DFT results

TiNbW2S4Se4 [P-6m2]; PBE; density of states within about 0.4 eV of the Fermi level: 0.444 states/eV per atom
Sn5Ge3 [P-43m], ε_biax = +2.4% in the (001) plane; PBEsol; density of states within about 0.2 eV of the Fermi level: 0.082 states/eV per atom; energy relative to the unstrained cell: 7.638 meV/atom; mean in-plane stress, positive in tension: 1.684 GPa
PdZrP2 [P4/nmm]; r2SCAN; volume: 16 Å³/atom
LN [R-3c], at a pressure of 12 GPa; MACE-MPA-0 (machine-learned potential); volume: 10 Å³/atom [experiment: LiNbO3 (R-3c) at ambient pressure: volume 10.29 Å³/atom (diffraction)]
europium(II) selenide [Fm-3m]; MACE-MPA-0 (machine-learned potential); volume: 29 Å³/atom [experiment: volume 29.66 Å³/atom (diffraction)]
K2S2O4ClF [Pm], -2% [100] uniaxial strain; LDA (remark: doubtful: it relaxed to a cell whose proportions differ from the given one's by over 8%); electron effective mass: 0.29 m_e
Pd2RuNiGe2 [P-6m2], at a pressure of 2.5 GPa; PET-OMat-S (machine-learned potential); volume: 14 Å³/atom
hexagonal GST-225 [P-3m1]; rev-vdW-DF2; calculated smallest direct gap: 0.322 eV [experiment: optical gap 0.5 eV (hexagonal)]
ZrSi2CGe2 [Imm2]; PBE; formation energy: 0.1 eV/atom
BN [F-43m]; PBE; volume: 6 Å³/atom [experiment: volume 5.91 Å³/atom (diffraction)]
MoSi2-type Zr2Pd [I4/mmm]; optB88-vdW; calculated band gap: 0.0 eV
1T-SnSSe, ε_biax = +0.8% in the (0001) plane; PBEsol; calculated smallest direct gap: 0.933 eV
YScNb2O8 [P1], -1.5% [010] uniaxial strain; RPBE; calculated band gap: 2.8 eV
cubic perovskite potassium magnesium trifluoride [Pm-3m]; PBE+D3(BJ); calculated smallest direct gap: 7.459 eV
CaCuOSe [Pmmm], on the lattice of CaCuOS; PBE; mean distance to the nearest neighbour: 2.264 Å; mean distance from the Se site to its 2 nearest neighbours: 2.242 Å
KO3Br [R3m], +3% shear deformation between [0001] and [11-20]; rVV10; electron effective mass: 0.70 m_e
In5GaP6 [P-4m2]; r2SCAN; formation energy: -0.4 eV/atom
molybdenum; SCAN; density of states within about 0.2 eV of the Fermi level: 0.547 states/eV per atom; mean Fermi velocity: 8.598 10⁵ m/s; Drude plasma energy (mean over directions): 8.773 eV; resistivity times mean free path, ρλ (mean over directions): 6.214 10⁻¹⁶ Ω m² [experiment: plasma energy 7.46 eV (Drude fit by eye to infrared optical constants); Mo (Im-3m): product of resistivity and mean free path 6.2 10⁻¹⁶ Ω m² (film, 295 K, by Fuchs' model, Fuchs-Sondheimer fit of resistivity against thickness)]
Pt6SbP [I4mm]; PBEsol; density of states within about 0.2 eV of the Fermi level: 0.397 states/eV per atom
Y3Sc2Ga3N8 [Cm]; PET-OMat-S (machine-learned potential); lowest optical phonon at the zone centre (negative if imaginary): -47.14 cm⁻¹
Sn4AsF4Cl [Cm], at 1.5 GPa; HSE06 (remark: doubtful: the step to a band edge, which was taken from another method's bands, may not hold here); calculated smallest direct gap: 0.769 eV
Rb3Co2O4 [Cmcm]; r2SCAN; largest spin moment on one atom: 1.510 μB
SiGe [Pmma], ε_biax = -1% in the (100) plane; rSCAN; volume: 21 Å³/atom
gamma-TiCu [P4/nmm]; AM05; formation energy: -0.1 eV/atom [experiment: formation enthalpy -22.25 kJ/mol, or -0.1153 eV/atom (calorimetry)]